How well do first-principles methods describe TaCo2 (Fd-3m)?

Lattice constant a
- calculated, LDA: 6.588 Å
- calculated, PBEsol: 6.639 Å
- measured: 6.71 Å (diffraction)
- measured: 6.72 Å (β, C15 Cu2Mg type, high-temperature phase)

Volume
- calculated, PBEsol: 12.19 Å³/atom
- calculated, PBE: 12.63 Å³/atom
- calculated, LDA: 11.91 Å³/atom
- calculated, TM: 12.33 Å³/atom
- calculated, optPBE-vdW: 12.71 Å³/atom
- calculated, SevenNet-0 (machine-learned potential): 12.71 Å³/atom
- calculated, PET-OMat-S (machine-learned potential): 12.63 Å³/atom
- calculated, EAM (force field): 13.02 Å³/atom
- calculated, SevenNet-l3i5 (machine-learned potential): 12.67 Å³/atom
- calculated, rVV10: 12.87 Å³/atom
- calculated, revTPSS: 12.23 Å³/atom
- calculated, OFR2: 12.19 Å³/atom
- calculated, optB86b-vdW: 12.38 Å³/atom
- calculated, AM05: 12.14 Å³/atom
- measured: 12.59 Å³/atom (diffraction)